{"compound": "Ge3 Si2 Sn1", "space_group": "I-4m2, No. 119", "method": "SevenNet-0 (machine-learned potential)", "remark": "without LO-TO splitting", "highest zone-center phonon frequency [cm⁻¹]": 334}
{"compound": "C1 Hf2 N3 V2", "space_group": "C2/m, No. 12", "method": "PET-MAD-S 1.6 (machine-learned potential)", "remark": "without LO-TO splitting", "highest zone-center phonon frequency [cm⁻¹]": 713}
{"compound": "In2 P1 Sb1", "space_group": "P3m1, No. 156", "method": "PET-MAD-S 1.6 (machine-learned potential)", "remark": "without LO-TO splitting", "highest zone-center phonon frequency [cm⁻¹]": 293}
{"compound": "Co2 Fe2 Ni1", "space_group": "C2/m, No. 12", "method": "PET-OMat-S (machine-learned potential)", "remark": "without LO-TO splitting", "highest zone-center phonon frequency [cm⁻¹]": 281}
{"compound": "Ga2 Nb1 Sb2 Sc1", "space_group": "Amm2, No. 38", "method": "MACE-MPA-0 (machine-learned potential)", "remark": "without LO-TO splitting", "highest zone-center phonon frequency [cm⁻¹]": 205}
{"compound": "Al1 As1 Ti1", "space_group": "Fdd2, No. 43", "method": "PET-OMat-S (machine-learned potential)", "remark": "without LO-TO splitting", "highest zone-center phonon frequency [cm⁻¹]": 360}
{"compound": "ZrSiN2F2", "space_group": "Fdd2", "method": "GGA-PBEsol", "remark": "without LO-TO splitting", "highest zone-center phonon frequency [cm⁻¹]": 1035}
{"compound": "Ti2Co3Al3", "space_group": "R3m", "method": "EAM (force field)", "remark": "without LO-TO splitting", "highest zone-center phonon frequency [cm⁻¹]": 310}
{"compound": "Mo3 Nb1 Ta1", "space_group": "R3m, No. 160", "method": "PET-OMat-S (machine-learned potential)", "remark": "without LO-TO splitting", "highest zone-center phonon frequency [cm⁻¹]": 238}
{"compound": "Ag2 K1 Sb1 Te4", "space_group": "I-42m, No. 121", "method": "SevenNet-l3i5 (machine-learned potential)", "remark": "without LO-TO splitting", "highest zone-center phonon frequency [cm⁻¹]": 174}
{"compound": "C2 Ge1 Si2 Sn1", "space_group": "P3m1, No. 156", "method": "GGA-PBE", "remark": "without LO-TO splitting", "highest zone-center phonon frequency [cm⁻¹]": 756}
{"compound": "Mg1 O3 Si1", "space_group": "C2/m, No. 12", "method": "SevenNet-l3i5 (machine-learned potential)", "remark": "without LO-TO splitting", "highest zone-center phonon frequency [cm⁻¹]": 1009, "observed": "Mg1 O3 Si1 (R-3): highest zone-centre phonon = 802 cm⁻¹ (powder, 293 K, Raman spectroscopy)"}
{"compound": "Ag2 Al1 Cu1", "space_group": "P3m1, No. 156", "method": "EAM (force field)", "remark": "without LO-TO splitting", "highest zone-center phonon frequency [cm⁻¹]": 261}
{"compound": "C2 Si1 Zr1", "space_group": "P6_3mc, No. 186", "method": "PET-OMAD-S (machine-learned potential)", "remark": "without LO-TO splitting", "highest zone-center phonon frequency [cm⁻¹]": 813}
{"compound": "RhCuAl4", "space_group": "I422", "method": "GGA-PBE", "remark": "without LO-TO splitting", "highest zone-center phonon frequency [cm⁻¹]": 339}
{"compound": "C5 W6", "space_group": "C2/m, No. 12", "method": "PET-MAD-S 1.6 (machine-learned potential)", "remark": "without LO-TO splitting", "highest zone-center phonon frequency [cm⁻¹]": 735}
{"compound": "HfTiSi4", "space_group": "F222", "method": "MACE-MPA-0 (machine-learned potential)", "remark": "without LO-TO splitting", "highest zone-center phonon frequency [cm⁻¹]": 334}
{"compound": "Na1 O2 Sb1", "space_group": "C2/c, No. 15", "method": "MACE-MPA-0 (machine-learned potential)", "remark": "without LO-TO splitting", "highest zone-center phonon frequency [cm⁻¹]": 561}
{"compound": "Ge1 Ni2 Si1", "space_group": "P2_1, No. 4", "method": "PET-OMat-S (machine-learned potential)", "remark": "without LO-TO splitting", "highest zone-center phonon frequency [cm⁻¹]": 356}
{"compound": "As1 P1 Sn1 Zn1", "space_group": "Cc, No. 9", "method": "GGA-PBE", "remark": "without LO-TO splitting", "highest zone-center phonon frequency [cm⁻¹]": 318}
{"compound": "Cd5 S1 Se2 Te2", "space_group": "R3m, No. 160", "method": "PET-MAD-S 1.6 (machine-learned potential)", "remark": "without LO-TO splitting", "highest zone-center phonon frequency [cm⁻¹]": 270}
{"compound": "Mo4 Ti3", "space_group": "C2/m, No. 12", "method": "PET-OMat-S (machine-learned potential)", "remark": "without LO-TO splitting", "highest zone-center phonon frequency [cm⁻¹]": 252}
{"compound": "Ti2PtNiGe2", "space_group": "R3m", "method": "GGA-PBEsol", "remark": "without LO-TO splitting", "highest zone-center phonon frequency [cm⁻¹]": 296}
{"compound": "Ga1 Hg2 Pb2 Pt1", "space_group": "R-3m, No. 166", "method": "GGA-PBE", "remark": "without LO-TO splitting", "highest zone-center phonon frequency [cm⁻¹]": 114}